[r2SCAN+D3(BJ)] triclinic C₆H₁₂N₂O₈ (P1̄, no. 2): volume = 9 Å^3/atom; vs observed: volume 8.99 Å³/atom (120 K, diffraction)
[DFT-r2SCAN] ilmenite-type ZnGeO₃, -2.25% biaxial strain in the (11-20) plane: volume = 10 Å^3/atom
[DFT-r2SCAN] H-type La₂Si₂O₇, +0.8% uniaxial strain along [010] (remark: without LO-TO splitting): highest-frequency Γ mode without LO–TO splitting = 1029 1/cm
[DFT-PBEsol] orthorhombic Mn₂SnPb₃ (Fmm2, no. 42), +1.2% biaxial strain in the (001) plane: net magnetic moment μ = 1.0 μ_B/atom